When CaRu2H6 (space group Pnma, No. 62) is calculated with hybrid DFT (HSE06), the formation energy is -0.40 eV per atom.

We ran DFT (r2SCAN) on Na3Li3Ge2 (space group P63/mcm, No. 193) and found that its formation energy is -0.13 eV per atom.

When HgAu2SnSe4 (space group I-4, No. 82) is calculated with r2SCAN+rVV10, the formation energy is -0.12 eV per atom.

When Hf8Ti3Ta5Al12 (space group Cmm2, No. 35) is calculated with DFT (r2SCAN), the formation energy is -0.44 eV per atom.

When ottemannite tin sesquisulfide is calculated with r2SCAN+rVV10, the formation energy is -0.52 eV per atom. Measurements on it find a formation enthalpy of -0.5275 eV/atom (powder, 298 K, Knudsen effusion mass loss).

When Sn8Si4TeSe5S10 (space group P1) is calculated with DFT (r2SCAN), the formation energy is -0.54 eV per atom.

When Ti2V3O10 (space group Pmn21) is calculated with r2SCAN+U, the formation energy is -2.78 eV per atom.

We ran r2SCAN+rVV10 on Th3P4-type Nd3S4 and found that its formation energy is -2.38 eV per atom. Experimentally, it has a formation enthalpy of -388 kcal/mol (298 K).